[vdW-DF3-opt2] α-P4S3: formation energy = -0.13 eV per atom [measured: formation enthalpy = -224.6 kJ/mol (298 K)]
[B3LYP] Bi12GeO20 (space group I23, #197): formation energy = -1.25 eV per atom
[HSE06+D3] W5B21 (space group P63/m, #176): formation energy = -0.24 eV per atom
[r2SCAN0] chalcopyrite CuFeS2: formation energy = -0.71 eV per atom [measured: formation enthalpy = -193.6 kJ/mol (298.15 K)]
[HSEsol] KInS2 (space group C2/c, #15): formation energy = -1.08 eV per atom
[revPBE+D3] KB6 (space group Pm-3m): formation energy = -0.02 eV per atom
[DFT-r2SCAN] ε-FeSi (space group P213, #198): formation energy = -0.28 eV per atom [measured: formation enthalpy = -78.5 kJ/mol (at 298 K, by metal solution calorimetry)]
[BEEF-vdW] SrHI3O9 (space group P21/c): formation energy = -0.86 eV per atom
[DFT-PBE] ZrSeS (space group P3m1, #156): formation energy = -1.46 eV per atom
[optB88-vdW] tetragonal Mo5Si3 (space group I4/mcm, #140): formation energy = -0.30 eV per atom [measured: formation enthalpy = -74 kcal/mol (298 K)]
[vdW-DF-cx] Sr2CaWO6 (space group P21/c): formation energy = -2.96 eV per atom
[r2SCAN+D3] LiAl(PO4)(OH) (space group P-1, #2): formation energy = -2.59 eV per atom